Computed values

crystal  symmetry  case  method  remark  result  measured
nickel monogermanide  #12  -  PET-OMat-S (machine-learned potential)  -  average volume per atom 13.8 Å³/atom  NiGe (Pnma): volume = 13.40 Å³/atom (diffraction)
neptunium(III) chloride  #176  -  r2SCAN  -  elastic stiffness constant C44 29.96 GPa; largest on-site spin moment 3.961 μ_B; Poisson's ratio ν_H in the Hill approximation 0.272; polycrystalline longitudinal sound velocity 3.490 km/s; transverse elastic wave velocity in the polycrystal 1.953 km/s; elastic Debye temperature θ_D 219.5 K  -
RuY  #221  -  WC  -  average DOS within approximately ±0.2 eV of the Fermi level 0.887 states/eV per atom; average Fermi velocity 5.463 10⁵ m/s  -
Al3InN3Sb  #8  -  PBEsol  -  average volume per atom 15.7 Å³/atom  -
Mg2AlSbN4  Pmn21  -0.75% uniaxial strain along [001]  PBEsol  -  direction-averaged hole mass m_h (harmonic mean) 1.411 m₀; ΔE vs. the undeformed cell 0.453 meV atom⁻¹; uniaxial normal stress (compression negative) -1.438 GPa  -
Pt7Ni2  P-31m  spins ferromagnetic  PBEsol  -  ΔH_f -0.03 eV per atom  -
Al2NbZr3C2  #156  at the lattice parameters of Zr3NbIn2C2  r2SCAN  -  average DOS within approximately ±0.2 eV of the Fermi level 0.373 states/eV per atom; G_Hill 85.84 GPa; Hill-averaged Young's modulus 201.8 GPa; elastic stiffness constant C11 225.6 GPa; elastic stiffness constant C12 36.40 GPa; elastic stiffness constant C13 55.56 GPa  -
AlSc2CuO5  #156  -  AK13  -  photon energy at which the absorption coefficient reaches 10 μm⁻¹ 3.958 eV; reflectance (589 nm) 12.62 %; real part of the complex refractive index at 589 nm 2.093; optical extinction coefficient at a wavelength of 589 nm 0.120; real part of the complex refractive index at 193 nm 2.566; optical extinction coefficient at a wavelength of 193 nm 1.260  -
Al3GaMg2O8  #160  (10-10) plane strained biaxially by -1.2%  GW (G0W0@r²SCAN)  -  calculated lowest direct bandgap 6.800 eV  -
Sn2MgSrSe4  #65  (100) plane strained biaxially by -1.5%  r2SCAN  -  average volume per atom 25.9 Å³/atom  -
Zn2SbMn3O8  #166  -  PBEsol  not the ground state  bulk modulus B_0 153 GPa  -
Zr4YO10  #87  -  r2SCAN  -  average DOS within approximately ±0.4 eV of the Fermi level 0.515 states/eV per atom  -
carbon dioxide  #205  -  rVV10  -  average volume per atom 13.6 Å³/atom  volume = 14.82 Å³/atom (150 K, diffraction)
CdLi2SiS2Se2  #9  under biaxial strain of +1.5% in the (001) plane, other dimensions fixed  r2SCAN  -  average electron effective mass 0.24 m₀  -
tantalum diarsenide  #12  (001) plane strained biaxially by -1%  PBEsol  -  ΔE vs. the undeformed cell 3.657 meV atom⁻¹; avg. in-plane stress (+ = tension) -3.305 GPa  -
SnGe5  #11  (001) plane strained biaxially by +1%  PBEsol  -  calculated E_g 0.00 eV  -
Ti3NbC2N2  R3m  -3% uniaxial strain along [11-20]  PET-OMat-S (machine-learned potential)  -  ΔE vs. the undeformed cell 11.23 meV atom⁻¹; uniaxial normal stress (compression negative) -11.94 GPa  -
Mg2Hg2S3Te  R3m  -  HSE06  -  calculated lowest direct bandgap 0.642 eV  -
YSc2SnC  P4/mmm  -  WC  -  average DOS within approximately ±0.2 eV of the Fermi level 0.499 states/eV per atom  -
C6H8B2O4  #2  (010) plane strained biaxially by +2.4%  HSE06+D3  -  calculated lowest direct bandgap 4.487 eV; ΔE vs. the undeformed cell 0.632 meV atom⁻¹; avg. in-plane stress (+ = tension) 0.703 GPa  -
PbLa4AsTe2  #10  -  mBEEF  -  calculated E_g 0.00 eV  -
BeZnTe2  P-4m2  +1.5% biaxial strain in the (001) plane  PBEsol  -  ΔE vs. the undeformed cell 2.772 meV atom⁻¹; avg. in-plane stress (+ = tension) 1.179 GPa  -
YCa2O3  #164  -  HISS  -  elastic stiffness constant C33 253.6 GPa; elastic stiffness constant C44 98.30 GPa; Poisson's ratio ν_H in the Hill approximation 0.224; polycrystalline longitudinal sound velocity 7.669 km/s; transverse elastic wave velocity in the polycrystal 4.571 km/s; elastic Debye temperature θ_D 631.1 K  -
PbIn2F4  #139  -  r²SCAN+rVV10  -  direction-averaged hole mass m_h (harmonic mean) 1.787 m₀; median of the energy distribution of optical transitions 3.563 eV  -
InYCs2I6  #123  -  MACE-MPA-0 (machine-learned potential)  -  elastic stiffness constant C44 2.49 GPa; Poisson's ratio ν_H in the Hill approximation 0.261  -
HgZn2Se2Te  #8  at the lattice parameters of Cd2HgSe2Te  r2SCAN  -  calculated E_g 0.27 eV  -
HfSeH2  #160  -  PBEsol  -  average volume per atom 11.6 Å³/atom  -
Ru3Cr  #221  -  PET-OMat-S (machine-learned potential)  -  polycrystalline longitudinal sound velocity 6.273 km/s; transverse elastic wave velocity in the polycrystal 3.448 km/s; elastic Debye temperature θ_D 482.1 K  -
GaInSc2O6  #146  uniaxial strain ∥ [11-20]: +1.5%  mBJ  -  average electron effective mass 0.55 m₀  -
RuNi2Al3  P-3m1  +1.5% biaxial strain in the (11-20) plane  LDA  -  average DOS within approximately ±0.2 eV of the Fermi level 0.513 states/eV per atom  -
Pd5FeSb  #123  -  r2SCAN  -  average DOS within approximately ±0.4 eV of the Fermi level 0.392 states/eV per atom; largest on-site spin moment 3.576 μ_B  -
C6H18AlCl3N2  #62  -  HSE06+D3  -  distance from Al to its farthest first-shell neighbor 2.183 Å  -